Simulation summary

| Compound | Space group | Case | Method | Result | expt. |
|---|---|---|---|---|---|
| As4Se5 | #11 | at 1.5 GPa | HSE06+D3(BJ) | frequency of the lowest Γ-point optical mode (negative values denote imaginary frequencies) 27.30 cm^-1 | - |
| NaNiCl3 | #148 | - | HSE06 | largest on-site spin moment 1.709 Bohr magnetons | - |
| CaS2 | I4/mcm | - | HSE06 | computed band gap 2.2 eV | - |
| ordered Cs0.5Rb0.5YO2 | #187 | - | RPA@r2SCAN | formation energy -3.0 eV per atom | - |
| BaBi | #12 | - | LDA | computed band gap 0.0 eV | - |
| MnP-type NiSi | Pnma | +1.5% uniaxial strain along [010] | MACE-MPA-0 (machine-learned potential) | average volume per atom 12 Å³/atom | unstrained NiSi (Pnma): volume 12.10 Å³/atom (diffraction) |
| ordered Cd0.75Hg0.25S | #215 | - | rev-vdW-DF2 | formation energy -0.6 eV per atom | - |
| MoWAl | #42 | on the lattice of TiWAl | HSE06 | DOS within ~0.2 eV of EF 0.559 states/eV per atom | - |